Computed values

r²SCAN+rVV10 run on MgSb2Se4 in C2/m finished: volume = 27 Å³/atom
r2SCAN run on Ca2ZrF8 in P-421c finished: volume = 14 Å³/atom
r²SCAN+rVV10 run on Al5Sb3Te3 in Pmm2 finished: volume = 31 Å³/atom
r²SCAN+U run on Ba2MnTeO6 in Fm-3m finished: volume = 14 Å³/atom; vs experiment: volume 13.82 Å³/atom (2 K, diffraction)
r2SCAN run on Ba4TiNb9O18 in P4/mmm finished: volume = 13 Å³/atom
r2SCAN run on LiPd6Al in P4/mmm finished: volume = 14 Å³/atom
HSE06 run on PbGa4O8 in C2/m finished: volume = 12 Å³/atom
PBEsol run on BiTeO4 in Cc finished: volume = 14 Å³/atom
r2SCAN run on W3Mo in Fm-3m finished: volume = 16 Å³/atom
HSE06 run on Zn2OS in I-42d finished: volume = 15 Å³/atom
r2SCAN run on MoCr5 in Cmmm finished: volume = 13 Å³/atom
r2SCAN run on Nd11Au4In9 in Cmmm finished: volume = 27 Å³/atom
r²SCAN+U run on Cs2KMoF6 in Fm-3m finished: volume = 20 Å³/atom
rev-vdW-DF2 run on Tl2HgSe2 in Pbam finished: volume = 31 Å³/atom
r²SCAN+rVV10 run on Sb16Te3 in R-3m finished: volume = 31 Å³/atom
r2SCAN run on Mg5NiPt6 in Immm finished: volume = 15 Å³/atom
r2SCAN run on Ag3Au4 in Immm finished: volume = 17 Å³/atom
r2SCAN run on La2Cu2Al in C2/c finished: volume = 23 Å³/atom
optB86b-vdW run on LiSrSb in Pnma finished: volume = 27 Å³/atom; vs experiment: volume 27.29 Å³/atom (diffraction)
r²SCAN+rVV10 run on 1T-SnSeS finished: volume = 25 Å³/atom
r2SCAN run on Hf2TiN in Cmmm finished: volume = 16 Å³/atom
r²SCAN+rVV10 run on GeNbTe6 in Pm finished: volume = 29 Å³/atom
r2SCAN run on Fe3InGe2 in P6/mmm finished: volume = 16 Å³/atom
HSE06 run on InGaO2 in R-3m finished: volume = 13 Å³/atom
r2SCAN run on Cu3Au-type VIr3 finished: volume = 14 Å³/atom; vs experiment: volume 13.83 Å³/atom (diffraction)
r²SCAN+rVV10 run on Zr5CuBi3 in P6_3/mcm finished: volume = 22 Å³/atom; vs experiment: volume 22.81 Å³/atom (293 K, diffraction)
r²SCAN+rVV10 run on TlLa4Te3 in I4/mmm finished: volume = 34 Å³/atom
r2SCAN run on ZrSnTe4 in Cmc2_1 finished: volume = 34 Å³/atom
r2SCAN run on Pd4GeSb in Pnma finished: volume = 16 Å³/atom
r²SCAN+rVV10 run on Ta5Rh in C2/m finished: volume = 17 Å³/atom
r2SCAN run on La6MnSn2S14 in P3 finished: volume = 24 Å³/atom
r²SCAN+U run on Ni6GeO8 in Fm-3m finished: volume = 10 Å³/atom